SeO2 (Cc) | r2SCAN+rVV10 | calculated band gap 3.42 eV
C12H20N4O12P4 (P-1) | DFT-HSE06 | calculated band gap 4.93 eV
C12H20N2OSi (P21) | DFT-HSE06 | calculated band gap 4.68 eV
FeCu2SbO6 (P1) | r2SCAN+U | calculated band gap 1.72 eV
HgEuBr2 (R-3m) | DFT-HSE06 | calculated band gap 3.15 eV
Ba3K2Br8 (Cmmm) | DFT-HSE06 | calculated band gap 5.14 eV
Au6AgCuBa2 (C2/m) | DFT-HSE06 | calculated band gap 0.00 eV
C21H18Si (P-1) | DFT-HSE06 | calculated band gap 4.98 eV
C12H8CuN8NiO4 (C2/c) | DFT-HSE06 | calculated band gap 3.15 eV
cubic MnSrO3 | DFT-HSE06 | calculated band gap 1.91 eV; vs experimental value: MnSrO3 (4H hexagonal perovskite, P63/mmc): band gap 2.5 eV (film, UV-Vis transmission)
CuAgBr4 (C2/c) | r2SCAN+U+rVV10 | calculated band gap 0.19 eV
RaN2 (C2/c) | DFT-HSE06 | calculated band gap 0.00 eV
NpRb3Cs2O6 (C2/m) | DFT-HSE06 | calculated band gap 3.25 eV
C18H13BrS (P-1) | r2SCAN+rVV10 | calculated band gap 2.64 eV
AgBiSe2 (P-3m1) | DFT-HSE06 | calculated band gap 0.83 eV
ZnNb4B (P4/mcc) | DFT-r2SCAN | calculated band gap 0.00 eV
ordered CdSnAs0.5P1.5 (C2) | DFT-HSE06 | calculated band gap 0.97 eV
Y2LaSb3 (Immm) | r2SCAN+rVV10 | calculated band gap 0.00 eV
ZnGe14Si17 (Pm) | DFT-HSE06 | calculated band gap 0.00 eV
BaAg2CuF8 (I-4) | DFT-HSE06 | calculated band gap 0.88 eV
SnCd3Br8 (R-3m) | DFT-HSE06 | calculated band gap 2.67 eV
PtGdAs (P6_3/mmc) | DFT-HSE06 | calculated band gap 0.00 eV
Al2InTlCl8 (R-3) | DFT-HSE06 | calculated band gap 5.08 eV
InMn2Tl2Se6 (C2/m) | DFT-HSE06 | calculated band gap 0.00 eV